Calculated properties

crystal	symmetry	case	experimental value	method	remark	result
ordered AlP0.4As0.6	R3m, #160	biaxially strained by -1% in the (0001) plane	-	PBE+D3(BJ)	-	volume 21.5 Å³/atom
AlTaO4	P-4m2, #115	-	-	PBEsol	doubtful	hole mass (harmonic mean over directions) 1.014 m_e
Cs2RbI3	I4/mmm, #139	uniaxial [001] strain of +1.5%	-	PBE+D3(BJ)	-	volume 55.4 Å³/atom
In2GaSb3	P3m1	+2% biaxial strain in the (0001) plane	-	PBEsol	-	strain normal to the (0001) plane -1.197 %
PtPd	I4_1/amd, #141	+3.6% [001]/[110] shear strain	-	LDA	-	density of states within about 0.2 eV of the Fermi level 1.807 states/eV per atom; mean Fermi velocity 2.952 10⁵ m/s; energy relative to the unstrained cell 4.920 meV/atom; shear stress 3.250 GPa
gamma-ZrH	-	-	volume 13.01 Å³/atom (diffraction)	PET-OMat-S (machine-learned potential)	-	volume 13.1 Å³/atom
Na8Ti3SnO12	C2, #5	at a pressure of 2 GPa	-	PBEsol	-	lattice constant a 5.339 Å; lattice constant b 9.254 Å; lattice constant c 10.86 Å; density 4.009 g/cm³; mean distance to the nearest neighbour 2.075 Å; shortest distance from Na to its first shell of neighbours 2.213 Å
Fe3NiBi8O16	C2, #5	-	-	PBE+U	-	largest spin moment on one atom 3.730 μB
Re3As2S3	P-62m, #189	cell parameters taken from Re3P2S3	-	PBEsol	-	mean distance to the nearest neighbour 2.394 Å; mean distance from the As site to its 14 nearest neighbours 2.762 Å
Ga2AlP3	Cc, #9	-	-	PBEsol	-	mean distance from the Ga site to its 4 nearest neighbours 2.357 Å
ordered Cd0.75Zn0.25Se0.5Te0.5	Cm, #8	uniaxial [001] strain of -3%, laterally clamped	-	PBE	-	mean electron mass 0.06 m_e
Sc2Ge2S5	P-3m1, #164	-	-	LDA	-	mean electron mass 0.35 m_e
ordered Sc0.75Al0.25N	Pmmm, #47	+1.5% (100) biaxial strain, out-of-plane dimension fixed	-	PBEsol	without LO-TO splitting	top optical phonon 663 cm-1
AlNbAs2Br2	-	sheet	-	LDA	-	calculated band gap 0.49 eV
Co4AlSiO8	F-43m, #216	-	-	PBE	-	lattice constant a 8.215 Å; density 5.017 g/cm³; mean distance to the nearest neighbour 1.811 Å; shortest distance from O to its first shell of neighbours 1.676 Å; longest distance from O to its first shell of neighbours 1.778 Å
Cu4HfSnO8	P2/m	-	-	SevenNet-l3i5 (machine-learned potential)	-	lowest optical phonon at the zone centre (negative if imaginary) -45.99 cm⁻¹
BiTaO2Se2	P3m1	-	-	LDA	-	density of states within about 0.2 eV of the Fermi level 0.747 states/eV per atom
GaP	-	sheet	-	PBE	-	mean distance to the nearest neighbour 2.262 Å; height between the outermost atoms 0.000 Å; lattice constant a 3.917 Å; mean distance from the P site to its 3 nearest neighbours 2.262 Å
CaBrCl	P2/m, #10	biaxially strained by +2.4% in the (001) plane	-	PBEsol	-	hole mass (harmonic mean over directions) 1.256 m_e; energy relative to the unstrained cell 2.018 meV/atom; mean in-plane stress, positive in tension 0.645 GPa
Mn6RuPdN2	P4/mmm, #123	-	-	SevenNet-0 (machine-learned potential)	-	energy of formation -0.22 eV/atom
CsCl-type LiHg	-	uniaxial [110] strain of +1.5%	-	r²SCAN	-	density of states within about 0.2 eV of the Fermi level 0.298 states/eV per atom; mean Fermi velocity 12.50 10⁵ m/s; energy relative to the unstrained cell 0.337 meV/atom; uniaxial stress, positive in tension 0.133 GPa
Y2GeSiO7	Cm	-	-	GW (G0W0 from PBE)	-	calculated smallest direct gap 6.523 eV
ordered Ga0.5Al0.5P	P3m1, #156	-	-	PBE	-	static permittivity 11.6
Co	Fd-3m, #227	-	Co (fcc + hcp): Poisson's ratio 0.32 (polycrystal, cast, mixed 33% fcc and 67% hcp), longitudinal speed of sound 5.749 km/s (polycrystal, cast, mixed 33% fcc and 67% hcp); Co (hcp, P63/mmc): Young's modulus 211 GPa, transverse speed of sound 3037 m/s (polycrystal); Co (ε, hexagonal, P63/mmc): shear modulus 76 GPa	EAM (force field)	-	shear modulus (Hill average) 74.59 GPa; Young's modulus (Hill average) 198.9 GPa; energy relative to the hcp structure 273.5 meV/atom; Poisson's ratio (Hill average) 0.333; longitudinal speed of sound in a polycrystal 6.095 km/s; transverse speed of sound in a polycrystal 3.047 km/s